DFT results

crystal  symmetry  system  method  result  lab value
Na2AgP (sodium silver phosphide)  P6_3/mmc, no. 194  -  DFT-r2SCAN  modulus of rigidity (G) 27 GPa; Young's modulus E 66 GPa  -
SrRhGe3 (strontium rhodium germanide)  I4mm, no. 107  -  DFT-r2SCAN  calculated Eg 0.00 eV  -
Zr2TiO6 (zirconium titanium oxide)  Pbcn, no. 60  -  r²SCAN+rVV10  net magnetization 0.00 μB per atom  -
D022 TiAl3  I4/mmm, no. 139  Rh_i defect  DFT-r2SCAN  volume change on inserting one Rh atom 22.2 Å³; difference in total cell magnetic moment (with minus without one interstitial Rh atom) 0.00 μ_B  -
Mg4VO5 (magnesium vanadium oxide)  I4/m, no. 87  -  r²SCAN+U  K0 171 GPa  -
Cu3TaTe4 (copper tantalum telluride)  P-43m, no. 215  -  DFT-r2SCAN  theoretical density 6.91 g/cc; decomposition energy (negative if stable) -91 meV atom⁻¹; cohesion energy 3.92 eV per atom  -
MgRuO4 (magnesium ruthenium oxide)  Cmmm, no. 65  -  DFT-r2SCAN  cell volume per atom 10.7 Å³/atom  -
HfNbC (hafnium niobium carbide)  Pmn2_1, no. 31  dilute Ca impurity  DFT-r2SCAN  enthalpy of solution of Ca substituting for Hf 2.36 eV; heat of solution of calcium on the hafnium sublattice at the solubility limit 2.36 eV; Ca_Hf defect relaxation volume ΔV_rel 5.2 Å³  -
BaGa2Si2O8  C2/c, no. 15  -  DFT-r2SCAN  cell volume per atom 14.8 Å³/atom  volume 14.71 Å³/atom (diffraction)
intermetallic Lu2CoAl3  P6_3/mmc, no. 194  -  DFT-r2SCAN  RMS Fermi velocity vF,rms 3.07 10⁵ m/s; plasma frequency ωp along a 2.43 eV; b-axis plasma frequency 2.43 eV; c-axis plasma frequency 2.36 eV  -
intermetallic LiMg6Cu  I4/mmm, no. 139  -  DFT-r2SCAN  cell volume per atom 19.5 Å³/atom  -
defect chalcopyrite CdGa2Te4  -  -  DD-r²SCANH with spin-orbit coupling  DD-r2SCANH minimum direct gap minus fundamental gap 0.00 eV  -
YTaGe (yttrium tantalum germanide)  P4/nmm, no. 129  neutral V_Ta defect  DFT-r2SCAN  net magnetic moment of the vacancy supercell relative to the pristine supercell -1.11 μ_B  -
Hf3PN  Cmcm, no. 63  -  DFT-r2SCAN  formation energy per atom -1.47 eV per atom  -
TlLuTe2 (thallium lutetium telluride)  R-3m, no. 166  -  r²SCAN+rVV10  theoretical density 7.99 g/cc; decomposition energy (negative if stable) -50 meV atom⁻¹; cohesion energy 4.14 eV per atom  density 7.73 g/cm³ (α-NaFeO2 type, X-ray density)
Mg2Ni3Si (magnesium nickel silicide)  R-3m, no. 166  (02-21) surface plane, spin-unpolarized  DFT-r2SCAN  surface energy per unit area 1.92 J/m^2  -
Zr4AlC2 (zirconium aluminum carbide)  Cmcm, no. 63  (0 2 3) surface plane  DFT-PBEsol  WF 3.60 eV  -
intermetallic LaFeAl4  Pmma, no. 51  -  DFT-r2SCAN  theoretical density 4.53 g/cc; decomposition energy (negative if stable) 28 meV atom⁻¹; cohesion energy 4.21 eV per atom; density of states at the Fermi level 0.36 per eV per atom  -
Ca2ZnWO6  P21/c  ion: Cu, by: interstitial, directions: 1  a learned potential (on structures that it relaxed and DFT didn't)  lowest barrier to long-range interstitial Cu migration from a machine-learned interatomic potential 0.63 eV  -
intermetallic Ni3Cu7  R-3m, no. 166  -  r²SCAN+rVV10  weighted surface energy of the Wulff shape 2.048 J/m^2; particle flatness (Wulff model) 1.05; equilibrium crystal shape (ECS) elongation 1; formation energy ΔEf for a 5 nm crystallite 0.201 eV per atom  -
Ga4As3P  P-43m, no. 215  -  DFT-r2SCAN  electronic part of the relative permittivity at the r²SCAN level 10.95  GaP0.25As0.75 (alloy): electronic permittivity 10.087 (single crystal, 87 K, infrared optical measurement)
ScWSi (scandium tungsten silicide)  Pnma, no. 62  -  DFT-r2SCAN  net magnetization 0.00 μB per atom  -
ThMn12-type TiBe12 (1 1 1) surface  -  -  DFT-r2SCAN  WF 4.76 eV  -
Ni4Au2Si7 (nickel gold silicide)  C2/m, no. 12  (1 0 0) surface plane, spin-unpolarized  DFT-r2SCAN  surface energy per unit area 1.46 J/m^2  -
NiV15Si8O56  R3, no. 146  -  HSEsol  theoretical density 3.03 g/cc; decomposition energy (negative if stable) 96 meV atom⁻¹  -
KAs4O6(N3)  P6/mmm, no. 191  -  DFT-HSE06  cell volume per atom 16.8 Å³/atom  -
intermetallic MnNi5 (1 3 1) surface  Cmmm, no. 65  -  PET-MAD  E_ads(CO, molecular) (MLIP energies and geometries) -2.38 eV  -
In3AlN4  Pmn21  -  G0W0 with spin-orbit coupling  calculated Eg 1.75 eV  -
Ti3PtC (titanium platinum carbide)  Cmcm, no. 63  (0 1 0) surface plane  DFT-r2SCAN  surface energy per unit area 2.27 J/m^2  -
MgB9N  R-3m, no. 166  -  DFT-HSE06  formation energy per atom -0.41 eV per atom  -
LuScO2 (lutetium scandium oxide)  R-3m, no. 166  -  r²SCAN+rVV10  K0 134 GPa  -
C6H8N4S (1 0 -2) surface  P2_1/c, no. 14  -  r²SCAN+rVV10  ionization potential (IP) 4.82 eV  -